r2SCAN+U gives WICl2 (No. 43) a mass density of 5.14 g/cc. DFT-r2SCAN predicts that CsLuZn3Se5 (No. 160) has a mass density of 5.72 g/cc, an E_hull (compound itself excluded from the hull) of 46 meV atom⁻¹ and a cohesive energy (E_coh) of 3.47 eV per atom. DFT-r2SCAN predicts that RbBiO3 (No. 143) has a magnetic moment per atom of 0.00 μB per atom. DFT-PBE gives CrOBr (Pmmn) a max. atomic moment of 2.37 Bohr magnetons, a magnetisation μ_0M of 0.00 T and a lowest energy among non-FM spin configurations, referenced to FM of -6 meV per magnetic atom. DFT-r2SCAN gives Ba5SrO2(CO4)2 (P2/c) a formation energy of -2.55 eV per atom. DFT-r2SCAN gives Cs2SnI2Cl2 (No. 42) a calculated bandgap energy of 2.07 eV. In the lab, Cs2SnI2Cl2 (I4/mmm) shows a band gap of 2.62 eV. DFT-r2SCAN gives LaCo8BeSi4 (No. 140) a formation energy of -0.42 eV per atom. r2SCAN+rVV10 predicts that In2GaAl2P5 (No. 119) has a formation energy of -0.52 eV per atom. DFT-r2SCAN gives CaMnSi (I4/mmm) (remark: the magnetic order is undecided) a magnetic moment per atom of 0.43 μB per atom. r2SCAN+U+rVV10 gives NiGe(OH)6 (No. 146) a max. atomic moment of 1.72 Bohr magnetons, a magnetisation μ_0M of 0.00 T and a lowest energy among non-FM spin configurations, referenced to FM of -1 meV per magnetic atom. DFT-PBE predicts that Fe2(PO4)F3 (No. 46) has a lowest energy among non-FM spin configurations, referenced to FM of -118 meV per magnetic atom. r2SCAN+U gives KFeBr3 (No. 62) a magnetic moment per atom of 0.00 μB per atom. DFT-HSE06 predicts that YGaTe2 (No. 166) has a calculated smallest direct gap of 1.35 eV. DFT-r2SCAN gives NaAg2PS4 (No. 121) a formation energy of -0.53 eV per atom. DFT-r2SCAN predicts that YbOCl (R-3m) (remark: the magnetic order is undecided) has a max. atomic moment of 0.92 Bohr magnetons, a magnetisation μ_0M of 0.20 T and a lowest energy among non-FM spin configurations, referenced to FM of 0.0 meV per magnetic atom. When it is measured, the saturation moment per atom is 0.5667 μB (layered trigonal R-3m, single crystal, in a saturating field, in the basal plane, 1.8 K, vibrating sample magnetometry). DFT-r2SCAN predicts that Lu2Ni3Cu14 (No. 166) has a magnetic moment per atom of 0.00 μB per atom. DFT-r2SCAN gives LiLuSn (No. 216) (spin polarisation off) a volume per atom of 22.4 A^3/atom. r2SCAN+rVV10 predicts that Cs2AgF4 (Cmce) has a volume per atom of 20.6 A^3/atom. When Cs2AgF4 (I4/mmm) is measured, the volume is 21.27 Å³/atom (diffraction). DFT-r2SCAN gives Sr2AuP (No. 225) a magnetic moment per atom of 0.00 μB per atom. r2SCAN+U gives Sr3Co2FeO8 (Pmc21) a mass density of 5.25 g/cc and an E_hull (compound itself excluded from the hull) of 55 meV atom⁻¹. HSEsol predicts that AgBr2 (No. 2) has a calculated bandgap energy of 1.68 eV. r2SCAN+U with independent particles and r2SCAN+U's gap, at long wavelengths predicts that LiMnVO4 (No. 63) (gap: own, wavelength: 589, thickness: 500) has an independent-particle refractive index in the long-wavelength limit of 2.22 and a Δn(ω→0) in the IPA of 0.092. r2SCAN+U predicts that LiV4O5 (No. 87) has a volume per atom of 9.5 A^3/atom. DFT-r2SCAN predicts that KTlSe2 (No. 140) has a mass density of 5.63 g/cc, an E_hull (compound itself excluded from the hull) of -38 meV atom⁻¹ and a cohesive energy (E_coh) of 2.80 eV per atom.